We ran PBEsol+SOC on the La-Y-In-Zn compound LaYInZn [F-43m, cubic] and found that its mean atomic volume is 25.9 Å3/atom.
We ran DFT (PBEsol) on Y4Si2N [I4/mmm, tetragonal] and found that its mean atomic volume is 22.0 Å3/atom.
Measurements on Li3PO4 (Pnma) find a volume of 9.85 Å³/atom (diffraction). When Li3PO4 [I-42m, tetragonal] is calculated with DFT (LDA), the mean atomic volume is 9.1 Å3/atom.
We ran DFT (PBEsol) on ordered CdTe0.25S0.75 [P-43m, cubic] and found that its mean atomic volume is 26.9 Å3/atom.